Calculated properties

Task: estimate the DFT-r2SCAN result for rhombohedral BaLaScHfO6 (No. 146).
Answer: average electronic part of the relative permittivity 4.124, directionally averaged long-wavelength refractive index 2.031 and birefringence Δn (ne − no) -0.037

Q: What does PBEsol+D3(BJ) give for monoclinic RbAgZnS2 (No. 15) (remark: doubtful: it includes the strain energy of another functional's geometry)?
A: The formation energy from the elements is -0.76 eV per atom.

Task: estimate the DFT-PBEsol result for BaK2SnS2Se2 (C2) (remark: without LO-TO splitting).
Answer: maximum zone-center phonon frequency (no LO-TO splitting) 339 cm^-1

Q: What does DFT-PBEsol give for antifluorite Mg2Sn (No. 225)?
A: The average volume per atom is 25.5 Å^3/atom.
Experimentally, it has a volume of 25.80 Å³/atom (diffraction).

Q: What does HSE06+D3(BJ) give for TiAs2O6Cl2 (P-3)?
A: The calculated Eg (direct) is 5.003 eV, the GH is 15.43 GPa, the VRH Young's modulus is 34.39 GPa, the C11 is 61.60 GPa, the C12 is -4.07 GPa and the C13 is 5.25 GPa.

Task: estimate the DFT-PBEsol result for CsLiCdTeSe (C2221).
Answer: average electronic part of the relative permittivity 5.713 and directionally averaged long-wavelength refractive index 2.390

Q: What does MS1 give for SrRu2S4O2 (C2) (+1% biaxial strain in the (001) plane)?
A: The density of states N(E) averaged over approximately EF ± 0.2 eV is 0.464 states/eV per atom.

Q: What does DFT-HSE06 give for rhombohedral RbAlIn2Cl6 (No. 146)?
A: The average volume per atom is 31.3 Å^3/atom.

Q: What does PET-MAD-S 1.6+D3(BJ) (machine-learned potential) give for rhombohedral WSTe (No. 160) (at 0.5 GPa)?
A: The average volume per atom is 20.9 Å^3/atom.

Task: estimate the HSE06+D3(BJ) result for monoclinic N2SeS2O2 (No. 15).
Answer: calculated Eg 2.50 eV

Task: estimate the DFT-r2SCAN result for trigonal Pb3Sn3S4Se2 (No. 156) (-1% uniaxial strain along [0001]).
Answer: energy relative to the unstrained structure 0.304 meV per atom and uniaxial stress σ (positive in tension) -0.186 GPa

Task: estimate the DFT (LDA) result for orthorhombic Na2O (No. 62) (remark: doubtful: it includes the strain energy of another functional's geometry).
Answer: formation energy from the elements -1.35 eV per atom
As measured, Na2O (α, cubic) has a formation enthalpy of -418 kJ/mol (298 K).

Task: estimate the DFT-r2SCAN result for tetragonal BaAu2O4 (No. 88) (+1.2% uniaxial strain along [001]).
Answer: unit cell dimension a 6.439 Å, unit-cell parameter c 10.39 Å, mass density 9.175 g cm⁻³, average nearest-neighbour interatomic distance 2.118 Å, shortest Ba–neighbor distance in the first coordination shell 2.759 Å and longest Ba bond length in the first coordination shell 2.782 Å
When unstrained BaAu2O4 (I41/a) is measured, a = 6.43, c = 10.251 Å (diffraction).

Task: estimate the PET-MAD-S 1.6 (machine-learned potential) result for trigonal Pt3Cd2 (No. 164).
Answer: bulk modulus B 156 GPa

Task: estimate the DFT-r2SCAN result for rhombohedral Sr2Rh3Al (No. 166) (on the lattice of Ca2Rh3Al).
Answer: phonon contribution to the basal-plane electrical resistivity at 300 K 19.82 μΩ-cm, e-ph resistivity at 300 K (I ∥ c) 16.32 μΩ-cm, EPC constant λ 0.273 and 300 K electron mean free path 10.13 nm

Task: estimate the vdW-DF2 result for cubic Li2TiF6 (No. 225).
Answer: median optical transition energy 7.921 eV

Q: What does DFT (LDA) give for hexagonal Na2AgAuTe2 (No. 187)?
A: The average volume per atom is 24.3 Å^3/atom.

Q: What does r2SCAN+rVV10 give for hexagonal Zr5Zn (No. 189) (remark: doubtful: it includes the strain energy of another functional's geometry)?
A: The formation energy from the elements is -0.02 eV per atom.

Task: estimate the DFT-PBEsol result for hexagonal Nb4AlC2As (No. 187).
Answer: average volume per atom 14.2 Å^3/atom

Task: estimate the DFT-PBEsol result for Sn8CSi (I-4).
Answer: C44 38.24 GPa, ν_VRH 0.269, isotropic aggregate VP 4.027 km s⁻¹, transverse sound velocity vt of the polycrystalline aggregate 2.265 km s⁻¹ and θD from the mean sound velocity 245.7 K

Task: estimate the DFT-PBEsol result for tetragonal PtCu2In (No. 123).
Answer: θD from the mean sound velocity 281.9 K

Task: estimate the DFT-PBEsol result for BaGa4Al3 (P4/mmm).
Answer: formation energy from the elements -0.24 eV per atom

Task: estimate the MN12-SX result for tetragonal SiS2 (No. 122) (-0.5% uniaxial strain along [100]).
Answer: calculated Eg 4.12 eV

Task: estimate the DFT-PBEsol result for tetragonal MgCd3Te4 (No. 121).
Answer: lowest zone-centre optic mode frequency (negative when imaginary) 36.69 cm^-1, κl,avg (300 K) 4.332 W/m·K, κph(300 K) perpendicular to the c axis 4.341 W/m·K, lattice thermal conductivity in the c direction at 300 K 4.313 W/m·K and isotropic average of the lattice thermal conductivity tensor at 300 K in the absence of isotopic disorder 4.395 W/m·K

Task: estimate the DFT-PBEsol result for trigonal RbCdInBr6 (No. 149).
Answer: bulk modulus B 14 GPa

Task: estimate the AM05 result for PtRh2 (I4/mmm) (remark: doubtful: it includes the strain energy of another functional's geometry).
Answer: formation energy from the elements -0.01 eV per atom

Task: estimate the DFT-PBEsol result for trigonal Sn2Ge7Si3 (No. 156) (remark: doubtful: differences from other cells or methods may come from unequal k-meshes, smearings or other settings).
Answer: lowest zone-centre optic mode frequency (negative when imaginary) 35.70 cm^-1

Q: What does DFT-HSE06 give for orthorhombic Al4P2AsSb (No. 38) (+1.5% biaxial strain in the (001) plane, other dimensions held)?
A: The calculated Eg is 1.24 eV.

Q: What does DFT-PBEsol give for rhombohedral Ca3SeO6 (No. 148)?
A: The hole conductivity effective mass (directional harmonic mean) is 2.201 m0, the GH is 57.71 GPa, the VRH Young's modulus is 149.2 GPa, the C11 is 223.4 GPa and the C12 is 83.94 GPa.

Q: What does DFT-HSE06 give for rhombohedral Mg3ZnSTe3 (No. 160)?
A: The calculated Eg (direct) is 2.288 eV.

Task: estimate the DFT-HSE06 result for rhombohedral WCl3 (No. 167) (remark: doubtful: a missing or small moment may come from starting with too little spin, or none).
Answer: density of states N(E) averaged over approximately EF ± 0.2 eV 0.616 states/eV per atom

Q: What does PET-OMat-S (machine-learned potential) give for WMn2Pt (P4/mmm) (-0.8% uniaxial strain along [110])?
A: The average volume per atom is 13.5 Å^3/atom.